formula; symmetry; system; theory; volume [Å³ per atom]; expt.
Ba₂OTe; P3m1, No. 156; at 3 GPa; PBEsol+D3; 33.7; Ba2OTe (P4/nmm) at ambient pressure: volume = 31.49 Å³/atom (200 K, diffraction)
Ge₂TaZr; Pmmm, No. 47; -; DFT (PBE); 18.1; -
Co₃Fe₂Ni₃; P4mm, No. 99; -; EAM (force field); 11.2; -
V2SiN2S2; P-6m2; -; DFT (PBEsol); 11.3; -